First-principles data

dolomite-type MnSn(BO$_3$)$_2$, start: r²SCAN by DFT (r2SCAN) => energy gap E$_g$ of the r²SCAN calculation used as input to G₀W₀ 2.53 eV
Li$_7$Fe$_2$N$_3$ (space group P6/mmm) by DFT (r2SCAN) => cell volume per atom 10.9 A^3/atom
KAlTe2 (space group I-42d) by HSEsol => theoretical direct gap E$_g$^dir 2.99 eV, theoretical E$_g$^SOC 2.84 eV, calculated density 3.78 g/cm^3, energy above the convex hull of competing phases 39 meV per atom
YbIrAs (space group P$\bar{6}$2m) by DFT (r2SCAN) => net magnetization 0.10 μB per atom
NaBeF$_3$ (space group Pbcm) by r2SCAN+rVV10 => net magnetization 0.00 μB per atom
KLiF$_2$ (space group P4/nmm) by r2SCAN0 => ΔE$_f$ -3.10 eV atom⁻¹
Sr$_2$PO$_3$F$_3$ (space group P1) by hybrid DFT (HSE06) => theoretical direct gap E$_g$^dir 7.40 eV
KSO$_4$ (space group P$\bar{1}$) by r2SCAN+rVV10 => calculated density 2.60 g/cm^3, energy above the convex hull of competing phases 77 meV per atom, cohesion energy 4.19 eV atom⁻¹ [measured: density 2480 kg/m³, or 2.48 g/cm³ (298 K)]
Ba$_2$InO$_3$Cl (space group P4/nmm) by r2SCAN+rVV10 => theoretical bandgap energy 2.69 eV
LiRuO$_3$ (space group R3c) by DFT (r2SCAN) => maximal altermagnetic spin-splitting energy 0.27 eV, average altermagnetic spin splitting 0.059 eV, energy gain of the most stable altermagnetic configuration over the lowest non-altermagnetic one 58.5 meV per magnetic atom
Ag$_6$V$_2$F$_9$ (space group C2/c) by DFT (r2SCAN) => theoretical bandgap energy 0.00 eV
CsRb4Br5 (space group Cmcm) by DFT (r2SCAN) => net magnetization 0.00 μB per atom
Y6WO12 (space group R-3) by DFT (PBE) => cell volume per atom 13.7 A^3/atom [measured: volume 13.48 Å³/atom (diffraction)]
CsNbF6 (space group Fm-3m) by DFT (PBE) => net magnetization 0.00 μB per atom
CrB-type PrGa by DFT (r2SCAN) => cell volume per atom 27.0 A^3/atom [measured: volume 26.45 Å³/atom (diffraction)]
BaYCuS$_3$ (space group Cmcm), gap: HSE06, wavelength: 589, thickness: 500 by an independent-particle absorption spectrum (r2SCAN, shifted to HSE06's gap) => theoretical offset of the absorption edge above E$_g$ 0.64 eV, polarization-dependent absorption edge shift 0.47 eV, abs. coeff. (589 nm) 0.00 per μm, theoretical maximum solar cell efficiency for a film 500 nm thick 5.8 %, real part of the complex refractive index at 589 nm 2.54, birefringence Δn at 589 nm 0.084